Computed values

cubic perovskite SrNbO3 [Pm-3m], +2.4% biaxial strain in the (001) plane by AM05 (remark: doubtful: the k-mesh, or the interpolation on it, may be too coarse) => density of states at the Fermi energy 0.261 states/eV per atom
Fe2NiSi [F-43m], at 5 GPa by DFT (LDA) => near-Fermi-level density of states (DOS, window half-width ≈ 0.2 eV) 1.127 states/eV per atom, average electron speed at the Fermi level 2.451 10⁵ m/s, spin polarisation in the vicinity of the Fermi level -47.98 %, maximum local spin moment 2.269 μB
Al3P2As [I-4m2], on the lattice of Ga3P2As by GFN1-xTB (tight binding) => Voigt–Reuss–Hill shear modulus 31.24 GPa, Hill-averaged Young's modulus 77.42 GPa, elastic stiffness c11 96.78 GPa, elastic stiffness c12 17.31 GPa, elastic stiffness c13 34.48 GPa, elastic stiffness c33 79.06 GPa
VZr2S2Se4 [C2/m] by DFT-PBEsol => net magnetic moment μ 0.13 μB per atom
Sn2PtS5Se [Cm], +1% biaxial strain in the (100) plane by PBE+D3(BJ) => lattice constant a 18.86 Å, lattice parameter b 3.714 Å, cell length c 5.601 Å, mass per unit volume 5.685 g/cc, mean nearest-neighbour distance 2.476 Å, distance from sulfur to the closest atom in its first coordination shell 2.389 Å
ScSbSeTe2, 2D slab by rSCAN (remark: doubtful) => E_vac − E_CBM 3.49 eV
Mg3CdZn2Te6 [Pm] by SevenNet-l3i5 (machine-learned potential) => average volume per atom 33.2 Å³/atom
MoAsI [Pnma], at 4 GPa by PBE+D3(BJ) => computed band-gap energy 0.00 eV
TiNbW2Co8 [P3m1], +2.25% biaxial strain in the (11-20) plane, other dimensions held by PET-OMat-S (machine-learned potential) => total energy per atom referenced to zero strain 17.20 meV atom⁻¹, average of the two in-plane principal stresses (tension taken as positive) 9.485 GPa
Ta3VO8 [P2/m] by HSEsol => net magnetic moment μ 0.25 μB per atom
ZrHfGe2Si2 [C2], -0.75% uniaxial strain along [001] by DFT-PBEsol => lattice constant a 5.107 Å, lattice parameter b 8.716 Å, cell length c 5.135 Å, mass per unit volume 7.847 g/cc, mean nearest-neighbour distance 2.662 Å, distance from silicon to the closest atom in its first coordination shell 2.645 Å
antifluorite rubidium telluride by DFT-PBE => conduction-band effective mass 0.30 m_0
In2CO [P3m1] by DFT-r2SCAN => E_form -0.23 eV atom⁻¹
CdZn4Se5 [I-4m2], -1.2% biaxial strain in the (001) plane by PET-MAD-S 1.6 (machine-learned potential) => average volume per atom 23.6 Å³/atom
Hf2PdPtGeSi [Pmm2] by DFT-PBEsol => average volume per atom 18.6 Å³/atom
Bi2O3 (bismuth oxide) [P-3m1] by DFT-PBE (remark: without LO-TO splitting) => top zone-centre optical mode 405 1/cm
YSi2 (yttrium disilicide) [P6/mmm] by DFT-PBE => near-Fermi-level density of states (DOS, window half-width ≈ 0.2 eV) 0.615 states/eV per atom
NbSSe [P-6m2] by DFT-r2SCAN => near-Fermi-level density of states (DOS, window half-width ≈ 0.2 eV) 0.869 states/eV per atom
β-gallium(II) sulfide, -1.5% biaxial strain in the (0001) plane by PBE+D3(BJ) => computed direct gap Eg,dir 2.011 eV [experimental value: unstrained GaS (P63/mmc): smallest direct gap 2.79 eV (powder, diffuse reflectance)]
W2MoS3Se3 [Cm] by optB88-vdW => average volume per atom 20.0 Å³/atom
LiCdPO4 [I-4], +0.8% biaxial strain in the (110) plane by DFT-PBE => total energy per atom referenced to zero strain 0.310 meV atom⁻¹, average of the two in-plane principal stresses (tension taken as positive) 0.651 GPa
GaAl2 [P-3m1], +2.4% biaxial strain in the (0001) plane, other dimensions held by DFT-PBEsol => mean nearest-neighbour distance 2.879 Å
ZrMo2O8 (zirconium molybdate), 2D slab, +2% biaxial strain in its plane by DFT (LDA) => ionisation energy 8.85 eV
sphalerite (zinc sulfide), -0.8% uniaxial strain along [001] by Stillinger-Weber (force field) => average volume per atom 19.7 Å³/atom [experimental value: unstrained ZnS (F-43m): volume 19.84 Å³/atom (diffraction)]
ZrTiO4 (zirconium titanate) [I-4m2], -3% uniaxial strain along [001] by DFT-PBE => average volume per atom 13.0 Å³/atom
SiCO4 [C222_1] by DFT (LDA) => computed band-gap energy 6.10 eV
Se (selenium) [P3_121] by PBE+D3(BJ) => bulk modulus B 28 GPa [experimental value: bulk modulus 9.097 GPa]
wurtzite magnesium sulfide [P6_3mc] by optB88-vdW => min. optical phonon freq. at Γ (imag. as negative) 94.72 1/cm
KNaCr2Se4 [C2/m], spins alternating (100) planes by vdW-DF-cx => maximum local spin moment 3.226 μB, ΔE vs. ferromagnetic start 0.04 meV per Cr atom
TiMo [Cmmm], +2.4% shear strain between [100] and [010] by AM05 => min. optical phonon freq. at Γ (imag. as negative) 177.4 1/cm
Li8HfO6 [R-3], -1.5% biaxial strain in the (0001) plane by DFT-PBEsol => total energy per atom referenced to zero strain 2.708 meV atom⁻¹, average of the two in-plane principal stresses (tension taken as positive) -3.386 GPa
Al4NPAs2 [R3m] by MACE-MPA-0 (machine-learned potential) => E_form -0.50 eV atom⁻¹